DFT results

Zn₂CdS₃ in Imm2, #44, biaxially strained by +0.5% in the (100) plane by GGA-PBE => atomic volume 22 Å³ per atom
Sc2Se2Te, sheet, +2.4% biaxial strain in its plane by PBE+SOC => computed minimum direct energy gap 1.219 eV
Ge₂Si₃C₃Sn₂ in P3m1, #156 by DFT-LDA => density of states within about 0.2 eV of the Fermi energy 0.151 states/eV per atom
Heusler-type trimanganese silicide by GGA-PBEsol (remark: doubtful) => atomic volume 11 Å³ per atom [measured: volume = 11.67 Å³/atom (diffraction)]
Ge₃Si in P6̄m2, #187, -1% uniaxial strain parallel to [0001] by PET-OMAD-S (machine-learned potential) => atomic volume 22 Å³ per atom
ZrGeSi₂N₄O₂ in P1, #1 by MACE-MPA-0 (machine-learned potential) => ΔHf -1.4 eV per atom
Ru₂TaTi in P4/mmm, #123 by GGA-PBE => a 3.111 angstrom, unit-cell parameter c 6.310 angstrom, mass density 11.72 g/cc, mean distance to the closest neighbouring atom 2.692 angstrom, smallest first-neighbour distance of ruthenium 2.676 angstrom, longest Ru bond length in the first coordination shell 3.261 angstrom
Bh CoPt in P-6m2, at 8 GPa by vdW-DF-C09 => computed electronic band gap 0.0 eV [measured: CoPt (P4/mmm) at ambient pressure: band gap = 0 eV (metallic, no gap)]